DFT results

With rigid-ion Morse (force field), we obtain for Sn2GeSiO8 [Cmmm, orthorhombic] (uniaxial [001] strain of +2.4%) a cell volume per atom of 10 Å^3/atom. Calculations on kochkarite (PbBi4Te7) with PET-OMAD-S+D3(BJ) (machine-learned potential) yield a cell volume per atom of 32 Å^3/atom. Calculations on Mn3CuAu2Sn2 [Amm2] (+2% uniaxial strain along [100]) with vdW-DF-C09 yield a cell volume per atom of 16 Å^3/atom. Calculations on Hg2GeSe4 [I-4, tetragonal] with LDA yield a cell volume per atom of 25 Å^3/atom. Experiment gives it a volume of 25.87 Å³/atom (150 K, diffraction). With PBE+U, we obtain for RbFeNb2O7 [Pmc2_1, orthorhombic] a cell volume per atom of 14 Å^3/atom. With PET-OMat-S (machine-learned potential), we obtain for SiO2 [P6422] (+3% uniaxial strain along [1-100]) a cell volume per atom of 14 Å^3/atom. Experiment gives unstrained SiO2 (P6222) a volume of 13.23 Å³/atom (diffraction). Calculations on ScInAl2N4 [Ama2, orthorhombic] with PBEsol yield a cell volume per atom of 13 Å^3/atom. With PBE, we obtain for ScPb2TaS6 [Fm-3m] a cell volume per atom of 24 Å^3/atom. With r2SCAN+D3(BJ), we obtain for 3R-WS2 (-0.75% (0001) biaxial strain) a cell volume per atom of 18 Å^3/atom. Measurements on unstrained WS2 (R3m) find a volume of 17.74 Å³/atom (diffraction). With PBEsol, we obtain for K3Mo2O7Br [P6_3/mmc, hexagonal] a cell volume per atom of 19 Å^3/atom. With PBEsol, we obtain for BaTi2HfO6 [R32, rhombohedral] (at 3 GPa) a cell volume per atom of 12 Å^3/atom. With PBE+D3(BJ), we obtain for NaCl-type AlSb a cell volume per atom of 23 Å^3/atom. In the lab, AlSb (F-43m) shows a volume of 28.86 Å³/atom (diffraction). Calculations on Cd2SSe [P4/mmm, tetragonal] (+1% (001) biaxial strain) with PBEsol yield a cell volume per atom of 21 Å^3/atom. Calculations on Ta3Pb [Pm-3n, cubic] with PET-OMAD-S (machine-learned potential) yield a cell volume per atom of 19 Å^3/atom. Calculations on MnFe2Pd3Ni6 [Pm, monoclinic] with PBEsol yield a cell volume per atom of 12 Å^3/atom. With PET-OMAD-S (machine-learned potential), we obtain for KLuAg8Sb4 [C2/m] a cell volume per atom of 21 Å^3/atom.